Computed values

With WC, we obtain for CuAu-ordered GaP₀.₅As₀.₅ [P4̄m2, No. 115] ((001) plane strained biaxially by +2%) an atomic volume of 22 Å3/atom.
Calculations on Ag2Al [Pmmn] (-0.5% biaxial strain in the (001) plane) with EAM (force field) yield an atomic volume of 17 Å3/atom.
With r2SCAN+D3(BJ), we obtain for C₃H₆NSb [C2/c, No. 15] (external pressure of 1 GPa) an atomic volume of 11 Å3/atom. Experimentally, C3H6NSb (C2/c) at ambient pressure has a volume of 12.48 Å³/atom (173 K, diffraction).
Calculations on C₇H₄BrNO [P2₁, No. 4] (external pressure of 2 GPa) with r2SCAN+D3(BJ) yield an atomic volume of 10 Å3/atom. Measurements on C7H4BrNO (P21) at ambient pressure find a volume of 11.71 Å³/atom (100 K, diffraction).